{"formula": "Nd4Si2O7Se3", "sg": "No. 141", "xc": "DFT-r2SCAN", "mean electron mass [m_e]": 1.80}
{"formula": "Ag2MnTeO6", "sg": "No. 146", "xc": "r²SCAN+U", "mean electron mass [m_e]": 0.65}
{"formula": "Ni3(AsO4)2", "sg": "No. 64", "xc": "r²SCAN+U", "mean electron mass [m_e]": 0.39}
{"formula": "EuHgBr2", "sg": "No. 166", "xc": "r²SCAN+rVV10", "mean electron mass [m_e]": 0.90}
{"formula": "Tl3La2NdTe6", "sg": "No. 12", "xc": "r²SCAN+rVV10", "mean electron mass [m_e]": 0.71}
{"formula": "MnTa2O6", "sg": "No. 60", "xc": "r²SCAN+U", "mean electron mass [m_e]": 2.20}
{"formula": "C2H11N2O4P", "sg": "P21/c", "xc": "r²SCAN+rVV10", "mean electron mass [m_e]": 1.40}
{"formula": "Li2CuHfO4", "sg": "No. 119", "xc": "DFT-r2SCAN", "mean electron mass [m_e]": 3.00}
{"formula": "Ba3CaTc2N6", "sg": "P-3m1", "xc": "DFT-r2SCAN", "mean electron mass [m_e]": 1.40}
{"formula": "NaCd2MoF8", "sg": "Cmmm", "xc": "r²SCAN+U", "mean electron mass [m_e]": 0.57}
{"formula": "Ba2(BO3)I", "sg": "No. 164", "xc": "DFT-r2SCAN", "mean electron mass [m_e]": 0.49}
{"formula": "AgCuHg2F8", "sg": "No. 2", "xc": "DFT-r2SCAN", "mean electron mass [m_e]": 3.10}
{"formula": "Mn6O11F", "sg": "No. 1", "xc": "r²SCAN+U", "mean electron mass [m_e]": 1.90}
{"formula": "ordered Rb0.25Li0.75TaO3", "sg": "No. 204", "xc": "DFT-r2SCAN", "mean electron mass [m_e]": 0.58}
{"formula": "cubic CdSe", "sg": "No. 216", "xc": "r²SCAN+rVV10", "mean electron mass [m_e]": 0.10, "observed": "CdSe (F-43m): electron mass = 0.119 m_e (film, doped, 10.5 nm, 4.2 K, cyclotron resonance)"}
{"formula": "CaLa2VO6", "sg": "No. 14", "xc": "r²SCAN+U", "mean electron mass [m_e]": 2.80}
{"formula": "NaCe5S8", "sg": "No. 82", "xc": "DFT-r2SCAN", "mean electron mass [m_e]": 19.00}
{"formula": "C6H2O2Br4", "sg": "No. 14", "xc": "r²SCAN+rVV10", "mean electron mass [m_e]": 0.97}
{"formula": "Gd3NpO4Br4", "sg": "No. 38", "xc": "r²SCAN+rVV10", "mean electron mass [m_e]": 4.60}
{"formula": "UHSeS", "sg": "No. 160", "xc": "r²SCAN+rVV10", "mean electron mass [m_e]": 8.20}
{"formula": "Li3PtSc3O8", "sg": "No. 166", "xc": "DFT-r2SCAN", "mean electron mass [m_e]": 0.91}
{"formula": "C10H16Br6In2P2", "sg": "No. 6", "xc": "r²SCAN+rVV10", "mean electron mass [m_e]": 1.80}
{"formula": "Tl4Mn3Cl10", "sg": "No. 139", "xc": "r²SCAN+U+rVV10", "mean electron mass [m_e]": 0.64}
{"formula": "KNa2GaI4", "sg": "No. 10", "xc": "r²SCAN+rVV10", "mean electron mass [m_e]": 0.52}
{"formula": "PdP2O6", "sg": "No. 15", "xc": "DFT-r2SCAN", "mean electron mass [m_e]": 4.40}
{"formula": "ordered SnSe0.5S1.5", "sg": "No. 31", "xc": "r²SCAN+rVV10", "mean electron mass [m_e]": 0.42}
{"formula": "cryolite-type K3YF6", "sg": "No. 14", "xc": "DFT-r2SCAN", "mean electron mass [m_e]": 0.59}
{"formula": "C8H19N2O2PS2", "sg": "No. 2", "xc": "r²SCAN+rVV10", "mean electron mass [m_e]": 9.10}
{"formula": "BaSrOSe", "sg": "No. 29", "xc": "r²SCAN+rVV10", "mean electron mass [m_e]": 0.40}
{"formula": "C5H6AgClN4O6", "sg": "No. 2", "xc": "r²SCAN+rVV10", "mean electron mass [m_e]": 14.00}
{"formula": "V4O7F5", "sg": "No. 1", "xc": "r²SCAN+U", "mean electron mass [m_e]": 1.90}
{"formula": "LaAsOSe2", "sg": "No. 129", "xc": "r²SCAN+rVV10", "mean electron mass [m_e]": 0.16}